Calculated properties

ordered Mg<sub>0.25</sub>Cd<sub>0.5</sub>Zn<sub>0.25</sub>S [I-4] by r2SCAN meta-GGA → volume 23.1 Å³/atom
Mn<sub>5</sub>Pd<sub>13</sub>Ge<sub>2</sub> [Amm2] by DFT (PBE) → volume 15.1 Å³/atom
F5H3Mn [C2] by r2SCAN+U+rVV10 → volume 11.3 Å³/atom
elpasolite Cs<sub>2</sub>NaLuF<sub>6</sub> by r2SCAN+rVV10 → volume 17.6 Å³/atom
EuMnO<sub>2</sub> [P4/mmm] by r2SCAN meta-GGA → volume 13.2 Å³/atom
Co2NiSi [F-43m] by r2SCAN meta-GGA → volume 10.8 Å³/atom
LuYO<sub>3</sub> [R3c] by r2SCAN meta-GGA → volume 14.0 Å³/atom
CaPt<sub>2</sub>Cd [I4/mmm] by r2SCAN meta-GGA → volume 18.5 Å³/atom
Ga<sub>2</sub>S<sub>3</sub> [C2/m] by r2SCAN meta-GGA → volume 19.5 Å³/atom [measured: Ga2S3 (Cc): volume = 21.34 Å³/atom (294 K, diffraction)]
Lu<sub>2</sub>S<sub>3</sub> [R-3c] by HSE06 hybrid DFT → volume 23.9 Å³/atom
KCdAu<sub>3</sub>(CN)<sub>6</sub> [P312] by r2SCANh → volume 19.9 Å³/atom [measured: volume = 19.70 Å³/atom (295 K, diffraction)]
BaAl<sub>2</sub>Ge<sub>4</sub> [I4/mmm] by r2SCAN meta-GGA → volume 24.8 Å³/atom
TlBr [P-6m2] by vdW-DF-cx → volume 35.2 Å³/atom [measured: TlBr (Pm-3m): volume = 31.52 Å³/atom (diffraction)]
Ca<sub>4</sub>Be<sub>5</sub>B<sub>2</sub>N<sub>8</sub> [Cm], spin-unpolarized by DFT (PBE) → volume 10.9 Å³/atom
CuNi(TeO<sub>3</sub>)<sub>2</sub> [P2<sub>1</sub>/m] by r2SCAN meta-GGA → volume 11.9 Å³/atom
H3PO2 [Cmc21] by r2SCAN+rVV10 → volume 13.4 Å³/atom